## monoclinic Ba2LaNbO6 (C2/m)
r²SCAN results
volume per atom: 16.2 A^3/atom
measured: volume = 16.10 Å³/atom (diffraction)

## cubic PdNiIn2 (Fm-3m), (110)-oriented surface, 9.0-Å-thick slab
TM results
average DOS within approximately ±0.2 eV of the Fermi level: 0.481 states/eV per atom

## hexagonal LuIrAl (P-62m), Sn on the Al site, doped with 11.1% tin
OFR2 results
average DOS within approximately ±0.4 eV of the Fermi level: 0.518 states/eV per atom

## BaSr2Zn, (110)-oriented film, approximately 8 Å thick, indexed in the unit cell of the ordered structure
optB88-vdW results
E_vac − EF: 1.13 eV

## rhombohedral Co4Pd (R-3m)
r²SCAN results
unit cell dimension a: 2.566 angstrom
lattice parameter c: 30.96 angstrom
theoretical density: 9.654 g/cc
avg. NN distance rNN: 2.472 angstrom
closest atom–atom distance: 2.449 angstrom

## monoclinic Cd4HgSe2Te3 (Cm), Bi on the Te site (site 2 of 3), on 1 of 9 sublattice sites
r²SCAN results
unit cell dimension a: 7.808 angstrom
cell parameter along the b axis: 4.513 angstrom
lattice parameter c: 18.78 angstrom
average distance from the dopant site to its 4 nearest neighbors: 2.820 angstrom
relative change in volume per atom: 0.280 %

## Ca2MgO3 (Immm), (100) surface, 9.7 Å film
HSE03 results
ionisation energy: 4.48 eV

## Pd3Sb2 (Ibam), (010) surface, 10.9 Å film
HSE06 results
calculated E_gap: 0.00 eV

## SmCoGe, (100)-oriented film, approximately 11 Å thick, with Sn on the outermost Ge sites
PBEsol results
remark: doubtful
magnetic moment: 1.78 μB per atom

## tetragonal Mg5Ag4Cu (P4/mmm), (110)-oriented surface, 9.1-Å-thick slab
r²SCAN results
E_vac − EF: 4.02 eV

## monoclinic Ag3In (C2/m), Cd on the In site, on 1 of 8 sublattice sites
r²SCAN+SOC results
average DOS within approximately ±0.4 eV of the Fermi level: 0.296 states/eV per atom

## cubic VW (Pm-3m), Zr on the vanadium site, on 1 of 16 sublattice sites
PBEsol results
average DOS within approximately ±0.4 eV of the Fermi level: 0.895 states/eV per atom

## monoclinic HfTiZr2O2 (Pm)
MACE-MPA-0 (machine-learned potential) results
Hill shear modulus: 75.63 GPa
Young's modulus (Voigt–Reuss–Hill average): 199.6 GPa
energy of mixing ΔE_mix (reference states: HfZrO and TiZrO, both in space group P3m1): -2.921 meV per atom
VRH Poisson's ratio: 0.319
vL (polycrystal): 5.922 km s⁻¹
transverse elastic wave velocity in the polycrystal: 3.051 km s⁻¹

## monoclinic Ge2Si2C (Cm), neutral vacant Ge site (next to 1 C), 50 atoms per supercell, pure elements as reference
AM05 results
remark: doubtful: it includes the strain energy of another functional's geometry
E_form: 1.96 eV

## Mn2CoAl (P4mm), (110) surface, 4.0 Å film
PBEsol results
remark: doubtful
calculated E_gap: 0.00 eV

## tetragonal Sr2Cu2CoO2S2 (I4/mmm)
PBEsol results
volume per atom: 14.9 A^3/atom
measured: volume = 15.68 Å³/atom (diffraction)

## Ca3Mg2In2, (001) film, about 10 Å thick (on the ordered crystal's own axes), with Sr for the outermost Ca
LDA results
average DOS within approximately ±0.2 eV of the Fermi level: 0.583 states/eV per atom

## monoclinic Ag2SiS3 (P2_1/c)
HSE06 results
calculated max. energy gap near EF: 2.534 eV
calculated HOMO-LUMO gap: 2.534 eV

## V2W (P-3m1), (10-10) surface, 7.3 Å film
v2-sregTM results
E_vac − EF: 4.01 eV

## MoCuRu3Ni3 (Pmm2)
r²SCAN results
transverse elastic wave velocity in the polycrystal: 2.910 km s⁻¹
θD from elastic constants: 418.4 K

## Y6GaSn2 (P-62m), neutral Ga-on-Sn antisite, 27-atom cell
r²SCAN results
average displacement of first-nearest-neighbor atoms away from the defect site: -0.054 angstrom
displacement d_max of the most displaced host atom: 0.098 angstrom

## monoclinic Co8Pt3 (C2/m)
vdW-DF2 results
magnetic moment: 1.30 μB per atom

## trigonal PbBiAsO6 (P312)
PBEsol results
volume per atom: 14.4 A^3/atom

## monoclinic CoI3 (C2/m)
HSE06 results
calculated max. energy gap near EF: 1.630 eV
calculated HOMO-LUMO gap: 1.630 eV